Computed values

Formula; Symmetry; Case; Theory; Calculated band gap [eV]; measured
platinum (Pt); R-3m, rhombohedral; -; hybrid DFT (HSE06); 0.00; Pt (Fm-3m): band gap = 0 eV (a metal, no gap)
B4P2AsSb; P-4m2; -; GFN1-xTB (tight binding); 1.25; -
Ag4SrP2; R-3m; -; AM05; 0.00; -
Cu2Sb-type manganese aluminum germanide; P4/nmm, tetragonal; -1% (110) biaxial strain; HSE12; 0.00; unstrained MnAlGe (P4/nmm): band gap = 0 eV (metallic, no gap)
δ-NiIn; Pm-3m; -; hybrid DFT (HSE06); 0.00; -
Br2 Cl1 I3 Rb2 Zr1; Cm, monoclinic; -; DFT (LDA); 1.69; -
Al3 P1 Sb2; I-4m2, tetragonal; -3% (001) biaxial strain; hybrid DFT (HSE06); 1.35; -
YSc3C2S2; P3m1; -; DFT (LDA); 0.00; -